formula, space group, system, method, remark, result, experimental value
Ce2PdGe, P2_1/m, -, MACE-MPA-0 (machine-learned potential), -, ΔEf -0.7 eV per atom, -
Ti7C2N5, C2/m, -, WC, -, density of states within about 0.4 eV of the Fermi energy 0.380 states/eV per atom, -
Ti4NiAg, P4/mmm, biaxially strained by +1% in the (110) plane, r2SCAN+rVV10, -, atomic volume 16 A^3/atom, -
PbSn2MgTe4, Pmm2, -, PET-OMAD-S (machine-learned potential), -, atomic volume 31 A^3/atom, -
Sc6IrCo5, Cmmm, -, PBEsol+DMFT, -, calculated band-gap energy 0.0 eV, -
W, Pm-3n, under uniaxial strain of -2% in the [111] direction, OFR2, "doubtful: the average over energy may be far from the value at the Fermi level itself, and can even change the other way", density of states within about 0.2 eV of the Fermi energy 0.355 states/eV per atom, -
V3Mn4Ga, R-3m, lattice fixed to that of V3Mn4Si, DFT-r2SCAN, doubtful, density of states within about 0.2 eV of the Fermi energy 0.483 states/eV per atom; spin polarization P close to the Fermi level -29.17 %; largest single-site spin moment (m_max) 1.956 μB, -
Y2FePt3Si4, P-4m2, -, DFT-r2SCAN, -, bulk modulus B0 169 GPa, -
BaRh2Bi2, I4/mmm, -, DFT-r2SCAN, -, density of states within about 0.2 eV of the Fermi energy 0.953 states/eV per atom, -
Pb5HgSSe5, R3, -, PET-MAD-S 1.6 (machine-learned potential), without LO-TO splitting, top zone-centre optical mode 184 cm^-1, -
Li2MgCdBi2, P-4m2, -, DFT-PBEsol, -, Hill shear modulus 19.78 GPa; Hill-averaged Young's modulus 49.99 GPa; second-order elastic constant C11 64.33 GPa; second-order elastic constant C12 17.16 GPa; second-order elastic constant C13 24.75 GPa; second-order elastic constant C33 55.55 GPa, -
TiV2N, P4/nmm, on the lattice of ZrV2N, DFT-r2SCAN, -, calculated band-gap energy 0.0 eV, -
KMgBiCl6, P312, under 3 GPa pressure, SCAN0, -, calculated min. direct gap 5.908 eV, -
Y2Pd6Al, C2/m, -, DFT-PBEsol, -, calculated band-gap energy 0.0 eV, -
Ir5Cu, P4/mmm, on the lattice of Ni5Cu, SCAN, -, density of states within about 0.2 eV of the Fermi energy 0.586 states/eV per atom, -
NbNi3Ge2, P6_3/mmc, -, SOGGA, -, atomic volume 13 A^3/atom, -
Sc5PSe4, I4/m, at 4 GPa, DFT-HSE06, -, calculated band-gap energy 0.0 eV, -
KCd2BO3F2, R32, -, SevenNet-l3i5 (machine-learned potential), without LO-TO splitting, top zone-centre optical mode 1201 cm^-1, -
Sr2TaPt4Si3, P-4m2, -, r2SCAN+SOC, -, atomic volume 19 A^3/atom, -
MgMnCuPt, F-43m, -, DFT (LDA), not the ground state, density of states within about 0.2 eV of the Fermi energy 0.538 states/eV per atom; mean Fermi speed 5.543 10⁵ m/s; spin polarization P close to the Fermi level -30.13 %; largest single-site spin moment (m_max) 3.327 μB, -
Ca2SiTe4, Imma, "Imma ordering, 46% unlike pairs", DFT-r2SCAN, -, density of states within about 0.4 eV of the Fermi energy 0.371 states/eV per atom, -
V3B4, Immm, under uniaxial strain of +1.5% in the [001] direction, MACE-MPA-0 (machine-learned potential), -, strain energy 3.630 meV/atom; axial stress under uniaxial loading (tensile positive) 9.002 GPa, -
Fe3Co3Pd2, P4mm, -, DFT-PBEsol, -, atomic volume 12 A^3/atom, -
ordered Cd0.5Zn0.5S, P-4m2, -, DFT-PBEsol, -, atomic volume 22 A^3/atom, -
Sr2AsI, R-3m, -, PET-OMat-S (machine-learned potential), -, atomic volume 37 A^3/atom, -
C10H8BCl2N2, P-1, -, rVV10, -, atomic volume 11 A^3/atom, "volume 11.18 Å³/atom (100 K, diffraction)"
Mn4FeRu3Ni4In4, P-43m, -, DFT-HSE06, -, atomic volume 15 A^3/atom, -
RhAs, Pnma, under uniaxial strain of -1.6% in the [001] direction, DFT-r2SCAN, -, density of states within about 0.2 eV of the Fermi energy 0.433 states/eV per atom; strain energy 1.993 meV/atom; axial stress under uniaxial loading (tensile positive) -2.497 GPa, -
SrMnSeO6, P312, -, DFT-r2SCAN, -, second-order elastic constant C33 147.9 GPa; second-order elastic constant C44 47.71 GPa; largest single-site spin moment (m_max) 2.591 μB; orbital magnetic moment of the most magnetic element -0.017 μB; Voigt-Reuss-Hill Poisson ratio ν_VRH 0.288; polycrystalline longitudinal sound velocity 6.510 km/s, -
C18H16Cl2N4Pd, P-1, -, rVV10, -, atomic volume 10 A^3/atom, "volume 10.83 Å³/atom (293 K, diffraction)"
calcite-type FeBO3, -, "uniaxial ε_[0001] = +2%, ε⊥ = 0", r2SCAN+rVV10, -, net magnetization 0.0 μB per atom, -
TaFeNi2, I4/mmm, -, EAM (force field), -, bulk modulus B0 211 GPa, -